compound & theory & remark & highest zone-center phonon [cm⁻¹] & measured \\
\hline
chalcopyrite copper gallium sulfide & PBEsol, harmonic, on the crystal relaxed again in that & without LO-TO splitting & 357 & highest zone-centre phonon 372 cm⁻¹ (chalcopyrite, Raman spectroscopy) \\